First-principles data

crystal & space group & case & theory & remark & result & lab value \\
\hline
10H-SiC & #156 & [0001] axis strained uniaxially by +2% & DFT-PBEsol & - & average transverse strain -0.174 % & - \\
BeCdSeTe & P3m1 & - & DFT-PBEsol & - & cell volume per atom 25.0 A^3/atom & - \\
Sr2HfSnO6 & P4/m & - & DFT-PBEsol & - & lattice parameter a 5.691 Å; unit-cell parameter c 4.137 Å; volumetric mass density 7.044 g/cm^3; average nearest-neighbor distance ⟨d_NN⟩ 2.168 Å; min. Sr–1NN distance 2.612 Å; largest Sr–ligand distance in the first coordination shell 2.845 Å & - \\
ordered Hf0.5Ti0.5O2 & #7 & - & DFT (r2SCAN) & doubtful: it includes the strain energy of another functional's geometry & formation enthalpy -3.61 eV per atom & HfTiO4 (orthorhombic alpha-PbO2 type, disordered, Pbcn): formation enthalpy -2034 kJ/mol, or -3.513 eV/atom (powder, 298 K, oxide-melt solution calorimetry with tabulated oxide enthalpies) \\
CrFeCuGa intermetallic & #99 & - & DFT-PBEsol & - & net magnetization 0.00 Bohr magnetons per atom & - \\
HfPI & #156 & - & DFT (LDA) & doubtful & electron band mass 0.48 m_0 & - \\
potassium bismuth chloride KBiCl4 & - & sheet & HSE06@PBE & - & calculated band gap 3.65 eV & - \\
lead titanium bromide PbTiBr6 & - & sheet, uniaxial strain of +3.2% parallel to the shortest primitive vector & DFT (LDA) & - & E_strained − E_unstrained 0.683 meV per atom; σ_2D (uniaxial, tensile positive) 0.144 N/m & - \\
In2NAs & #115 & - & DFT (r2SCAN) & - & θ_D from elastic constants 275.0 K & - \\
CsCl-type MnRh & - & (001)-plane biaxial strain: +1% & DFT-PBE & - & cell volume per atom 14.2 A^3/atom & unstrained MnRh (Pm-3m): volume 14.20 Å³/atom (diffraction) \\
LiAlPCl & #186 & - & PET-MAD-S 1.6 (machine-learned potential) & without LO-TO splitting & maximum zone-center phonon frequency (no LO-TO splitting) 557 cm^-1 & - \\
Zr2NbAl9 intermetallic & #12 & at the lattice parameters of Ti2NbAl9 & DFT-PBE & - & electronic DOS in a window of about ±0.4 eV centered on the Fermi energy 0.301 states/eV per atom & - \\
CdPbSSe & #160 & - & DFT-PBE & - & volumetric mass density 7.090 g/cm^3; average nearest-neighbor distance ⟨d_NN⟩ 2.869 Å; lattice parameter a 4.148 Å; unit-cell parameter c 20.31 Å; average of the 6 shortest interatomic distances from the Cd site 2.839 Å & - \\
GeSSe & #156 & - & PBE+D3(BJ) & - & electronic DOS in a window of about ±0.2 eV centered on the Fermi energy 0.208 states/eV per atom & - \\
yttrium iron sulfide YFeS3 & #221 & at the lattice parameters of LaFeS3 & DFT-PBEsol & - & net magnetization 0.53 Bohr magnetons per atom & - \\
Fe2Pd intermetallic & #164 & - & LDA (VWN) & - & electronic DOS in a window of about ±0.2 eV centered on the Fermi energy 1.160 states/eV per atom; mean Fermi velocity ⟨v_F⟩ 2.577 10⁵ m/s; spin polarization ratio near the Fermi energy -71.70 %; maximum local spin moment 2.664 Bohr magnetons & - \\
CdHgS2 & Cm & +0.5% uniaxial strain along [100] & DFT-PBEsol & doubtful: the gap is so narrow that the bands may be inverted & directionally averaged hole effective mass (harmonic mean) 0.106 m_0 & - \\
wurtzite BAs & - & - & DFT (LDA) & - & calculated direct band gap 2.170 eV & BAs (F-43m): smallest direct gap 4.12 eV (298 K, ellipsometry) \\
manganese cobalt oxide Mn4Co3O8 & #12 & - & PBE+U & - & lattice parameter a 10.60 Å; unit-cell parameter b 6.194 Å; unit-cell parameter c 6.038 Å; interaxial angle β in the conventional cell 123.7 deg & - \\
AgSbSe2 & #156 & - & DFT-PBE & - & cell volume per atom 31.0 A^3/atom & - \\
PbGe2Se3 & #164 & - & PET-MAD-S 1.6 (machine-learned potential) & - & compression modulus 55 GPa & - \\
InBAsSb & R3m & at 1 GPa & DFT-PBEsol & - & electronic DOS in a window of about ±0.2 eV centered on the Fermi energy 0.344 states/eV per atom; mean Fermi velocity ⟨v_F⟩ 9.000 10⁵ m/s & - \\
CdBe4S3Se2 & #160 & - & DFT-PBEsol & - & lowest zone-center optical phonon frequency (negative if imaginary) 46.76 cm^-1; average ε_∞ 5.975; n_avg (long-wavelength limit, mean over directions) 2.444; extraordinary minus ordinary refractive index 0.090 & - \\
PTaO4 & #65 & - & DFT-PBEsol & - & volumetric mass density 8.045 g/cm^3; average nearest-neighbor distance ⟨d_NN⟩ 1.770 Å; lattice parameter a 6.467 Å; unit-cell parameter b 6.544 Å; unit-cell parameter c 2.692 Å; average of the 6 shortest interatomic distances from the P site 1.739 Å & - \\
In2Al2PAs3 & Pmm2 & - & DFT-PBEsol & - & cell volume per atom 24.7 A^3/atom & - \\
cubic perovskite CsHgF3 & - & (001)-plane biaxial strain: +2.4% & DFT-PBEsol & without LO-TO splitting & maximum zone-center phonon frequency (no LO-TO splitting) 395 cm^-1 & - \\
ruthenium cobalt silicide RuCoSi4 & #166 & - & DFT (r2SCAN) & doubtful: it includes the strain energy of another functional's geometry & formation enthalpy -0.33 eV per atom & - \\
wurtzite Si0.5Ge0.5 & #186 & - & DFT-PBE & - & compression modulus 75 GPa & - \\
beryllium magnesium oxide BeMg3O4 & #121 & - & DFT-PBEsol & - & formation enthalpy -2.65 eV per atom & - \\
Au2AlSn intermetallic & #187 & uniaxially strained by -2.25% along [0001], zero transverse strain & PET-OMat-S (machine-learned potential) & without LO-TO splitting & maximum zone-center phonon frequency (no LO-TO splitting) 191 cm^-1 & - \\
HgZnC2O6 & #148 & - & MACE-MPA-0 (machine-learned potential) & - & formation enthalpy -1.34 eV per atom & - \\
In3GaSe3S & #156 & - & PBE+D3(BJ) & - & cell volume per atom 27.2 A^3/atom & - \\